Calculated properties

[r2SCAN meta-GGA] TiV₃(100) slab in P4/nmm, 7.5 Å thick layer: mean NN distance = 2.513 Å, extent of the slab's atomic coordinates along the surface normal = 5.956 Å, minimum interatomic distance = 2.395 Å
[DFT (PBEsol)] SrPbTe₂ in P3̄1m: G_VRH = 18.49 GPa, Hill-averaged Young's modulus = 47.92 GPa, ΔE_mix vs. P63/mmc SrTe and P63/mmc PbTe = 2.177 meV/atom, Hill-averaged Poisson ratio = 0.296, longitudinal sound speed in the polycrystalline material = 3.141 km s⁻¹, speed of sound (shear waves, polycrystal) = 1.691 km s⁻¹
[HSE06 hybrid DFT] beta-NaFeO2-type magnesium silicon nitride, point defect Mn_Mg, 1 out of 8: calculated largest spacing between adjacent energy levels near the Fermi level = 4.602 eV, calculated energy of the lowest unoccupied state relative to the highest occupied state = 4.602 eV, net spin magnetization integrated over the cell = 5 μB, largest local magnetic moment (spin contribution) = 4.225 μB; vs experimental value: undoped MgSiN2 (wurtzite-type superstructure, orthorhombic, Pna21): band gap 5.6 eV (powder, X-ray absorption and emission spectroscopy)
[HSE06 hybrid DFT] Rb2PdF3Cl in Amm2, (110) surface, 3.5 Å film: calculated min. direct gap = 4.304 eV
[DD-RSH-CAM] Mg₂Si₂P₃As in C2: calculated largest spacing between adjacent energy levels near the Fermi level = 2.082 eV, calculated energy of the lowest unoccupied state relative to the highest occupied state = 2.082 eV
[vdW-DF2] Li₂ReBr₆ in P3̄1m, sheet, 2L (remark: not the ground state): ionization energy = 6.7 eV
[HISS] YGaF6 in Fm-3m, Lu substituting for Y, 1 in 8: calculated largest spacing between adjacent energy levels near the Fermi level = 10.22 eV, calculated energy of the lowest unoccupied state relative to the highest occupied state = 10.22 eV
[HSE06 hybrid DFT] TaRhCu₂ in I4̄m2, neutral point defect Rh_Cu (site 1 of 2), 36 atoms per supercell: density of electronic states g(E) within roughly 0.4 eV on either side of the Fermi level = 0.337 states/eV per atom